Computed values

Formula; Symmetry; Case; Functional; Remark; Calculated band gap [eV]; lab value
diamond cubic Si; Fd-3m, #227; using the r²SCAN-relaxed structure; PBE0; -; 1.79; band gap = 1.12 eV (adamantine, 300 K)
rock-salt SrS; Fm-3m; on the r2SCAN+rVV10 structure; CAM-B3LYP; -; 6.31; band gap = 4.1 eV
wurtz-stannite Cu2ZnSiS4; -; using the r²SCAN-relaxed structure; HSE06 with spin-orbit coupling; -; 2.67; band gap = 3.1 eV (wurtz-stannite, indirect, E parallel to c, extrapolated to 0 K)
orthorhombic CsErZnSe3; Cmcm, #63; based on the r²SCAN-rVV10 crystal structure; G0W0@HSE06; 4f levels left out; 4.02; optical gap = 2.56 eV (for the face normal to the 10.9 Å axis, at an unstated temperature, by optical absorption, on a single crystal)
orthorhombic Rb2CuVS4; Fddd, #70; based on the r²SCAN-rVV10 crystal structure; HSE06 with spin-orbit coupling; -; 2.32; -
tetragonal ZnBr2; I4_1/acd, #142; -; HSE06 hybrid DFT; it relaxed far from the starting structure; 4.86; -
Rb4Ge(P2S6)2; C2/c; on the r2SCAN+rVV10 structure; LC-ωPBE; -; 8.16; Rb4Ge(P2S6)2 (monoclinic): band gap = 3.0 eV
rock-salt KBr; Fm-3m; -; vdW-DF3-opt2; -; 4.27; band gap = 7.4 eV
β-SrCN2; -; -; r2SCANh; -; 4.21; -
orthorhombic BaZn2As2; -; using the r²SCAN-relaxed structure; B3LYP; -; 1.29; BaZn2As2 (tetragonal ThCr2Si2-type (beta), I4/mmm): band gap = 0.23 eV (ceramic, four-probe dc conductivity)
monoclinic BaSnS2; P2_1/c, #14; based on the r²SCAN-rVV10 crystal structure; PBEsol with ACBN0's U's; -; 2.08; band gap = 2.4 eV (monoclinic)
natalyite (NaVSi2O6); -; -; rVV10; -; 0.39; -
monoclinic NaSb; P2_1/c, #14; -; vdW-DF-cx; -; 0.43; band gap = 0.8 eV (monoclinic, approximate)
orthorhombic K2PdSe10; Pbam, #55; based on the r²SCAN-rVV10 crystal structure; G0W0@r2SCAN; -; 1.77; -
Zn2In2S5; R3m; -; B3LYP; -; 0.72; band gap = 2.62 eV (IIIa, 300 K, direct, E perpendicular to c, reflection)
tetragonal Cu2ZnSnS4; I-4, #82; -; HSE06+D3; -; 1.54; -
CaC2-type KO2; -; -; PBE0; -; 3.09; -
orthorhombic PdS2; -; -; r2SCAN0; -; 2.21; band gap = 0.7 eV
calciotantite (CaTa4O11); -; using the r²SCAN-relaxed structure; G0W0@r2SCAN, plus r2SCAN's shift by spin-orbit coupling; -; 5.26; band gap = 4.4 eV (powder)
SrTa2O6; Pnma; on the r2SCAN structure; G0W0@HSE06; -; 5.68; band gap = 4.4 eV (powder, diffuse-reflection absorption spectroscopy)
rhombohedral BiI3; -; based on the r²SCAN-rVV10 crystal structure; LC-ωPBE; -; 7.33; band gap = 1.73 eV (trigonal layered, bulk)
defect chalcopyrite HgGa2S4; -; using the r²SCAN-relaxed structure; HSE06 with spin-orbit coupling; -; 2.63; band gap = 2.84 eV (300 K, same data interpreted as direct gap, unpolarized, optical measurements)
rhombohedral Sb2Te3; R-3m, #166; based on the r²SCAN-rVV10 crystal structure; evGW0; -; 0.46; band gap = 0.2 eV (layered quintuple-layer structure, scanning tunneling spectroscopy)
jamesonite (Pb4FeSb6S14); -; -; HSE06, corrected for spin-orbit coupling; -; 1.93; -
cotunnite (PbCl2); Pnma; on the r2SCAN+rVV10 structure; G0W0@PBE; -; 5.35; band gap = 4.86 eV (orthorhombic, 5 K, from n=1 and n=2 excitons, assumed hydrogenic, exciton series)
orthorhombic Ba2GdInSe5; Cmc2_1, #36; -; r2SCAN meta-GGA; -; 1.52; band gap = 2.24 eV (diffuse reflectance)
monazite-(Nd) (NdPO4); -; -; HSE06 hybrid DFT; 4f levels left out; 7.49; -
alpha-GaF3; -; -; r2SCAN+rVV10; -; 6.28; band gap = 9.6 eV (rhombohedral)
diamond (C); -; using the r²SCAN-relaxed structure; DD-RSH-CAM; -; 5.57; band gap = 5.6 eV (diamond, 300 K)
chrysoberyl (BeAl2O4); -; using the r²SCAN-relaxed structure; CAM-B3LYP; -; 11.81; band gap = 9.0 eV (single crystal, 300 K, estimate from VUV reflection and luminescence excitation spectra)
triclinic Rb2In2(Te4O10)(TeO3)2; P-1, #2; using the r²SCAN-relaxed structure; HSE06 hybrid DFT; -; 4.31; -
tetragonal TlInTe2; I4/mcm; on the r2SCAN+rVV10 structure; DD-RSH-CAM with spin-orbit coupling; -; 0.84; band gap = 0.86 eV (indirect)